At the vdW-DF-cx level, ε-AuSn₂ (remark: doubtful: it includes the strain energy of another functional's geometry) shows an E_f of -0.1 eV/atom. Measurements on it find a formation enthalpy of -42.5 kJ/mol (ε, orthorhombic).

At the PET-MAD-S 1.6 (machine-learned potential) level, orthorhombic InCl (space group Cmcm) shows an E_f of -1.0 eV/atom. In experiments on InCl (P213), the formation enthalpy is -44.6 kcal/mol (single crystal, 298 K).

According to LDA, GaAlNAs (space group P3m1) has an E_f of -0.6 eV/atom.

According to MS2, GaAlNP (space group P3m1) (remark: doubtful: it includes the strain energy of another functional's geometry) has an E_f of -0.6 eV/atom.

At the PBEsol+D3(BJ) level, rhombohedral AgBiO₃ (space group R-3) (remark: doubtful: it includes the strain energy of another functional's geometry) shows an E_f of -0.6 eV/atom.

At the r2SCAN level, tetragonal NbP (space group I4₁md) (remark: doubtful: it includes the strain energy of another functional's geometry) shows an E_f of -1.1 eV/atom.

At the PET-OMat-S (machine-learned potential) level, MgDy (space group Pm-3m) shows an E_f of -0.1 eV/atom.

According to MACE-MPA-0 (machine-learned potential), AuCdSn8 (space group C222) has an E_f of 0.0 eV/atom.

According to LDA, orthorhombic ordered W₀.₇₅Mo₀.₂₅S₂ (space group Imm2) (remark: doubtful: it includes the strain energy of another functional's geometry) has an E_f of -1.1 eV/atom.

According to PBE, tetragonal Fe₂Co₂PtNi (space group P4/mmm) has an E_f of 0.0 eV/atom.

According to PBE, cubic ordered Mg₀.₅Cd₀.₅Al₂S₄ (space group F-43m) has an E_f of -1.1 eV/atom.

At the RPBE level, In2AlP3 (space group Imm2) (remark: doubtful: it includes the strain energy of another functional's geometry) shows an E_f of -0.4 eV/atom.

According to PBE, cubic LiMg₇ (space group Im-3m) has an E_f of 0.0 eV/atom.

At the revPBE level, monoclinic MgSiO₃ (space group C2/m) (remark: doubtful: it includes the strain energy of another functional's geometry) shows an E_f of -2.5 eV/atom. In experiments on MgSiO3 (enstatite, Pbca), the formation enthalpy is -1548.9 kJ/mol (298 K).

According to PBE, cubic Hf₄Ni₇Ge₆ (space group Im-3m) has an E_f of -0.6 eV/atom.

At the r2SCAN level, cubic ordered InAs₀.₇₅Sb₀.₂₅ (space group P-43m) shows an E_f of -0.3 eV/atom.

At the SevenNet-0 (machine-learned potential) level, trigonal CdMg₄ZnSe₆ (space group P3m1) shows an E_f of -1.1 eV/atom.

According to PET-MAD-S 1.6 (machine-learned potential), a two-dimensional structure of ZrSnSe₃S has an E_f of -1.0 eV/atom.

At the PBE+D3(BJ) level, ZrCl4 (space group P2/c) shows an E_f of -1.9 eV/atom. Measurements on it find a formation enthalpy of -980.52 kJ/mol, or -2.0325 eV/atom (polycrystal, 298.15 K, chlorination calorimetry).

According to PBEsol, Mn2IrPt (space group C2/m) (remark: not the ground state) has an E_f of -0.1 eV/atom.

According to PBEsol, β-MoB2 (space group R-3m) has an E_f of -0.5 eV/atom. In the lab, MoB2 (hexagonal, P6/mmm) shows a formation enthalpy of -96.2 kJ/mol (298 K).

According to PET-MAD-S 1.6 (machine-learned potential), NbTiS4 (space group Pmn21) has an E_f of -1.3 eV/atom.

At the rev-vdW-DF2 level, tetragonal ordered LiAl₀.₅Ga₀.₅I₄ (space group I-42m) shows an E_f of -0.9 eV/atom.

At the optB88-vdW level, 9R-ZnS (remark: doubtful: it includes the strain energy of another functional's geometry) shows an E_f of -0.9 eV/atom. Experimentally, ZnS (F-43m) has a formation enthalpy of -206.1 kJ/mol.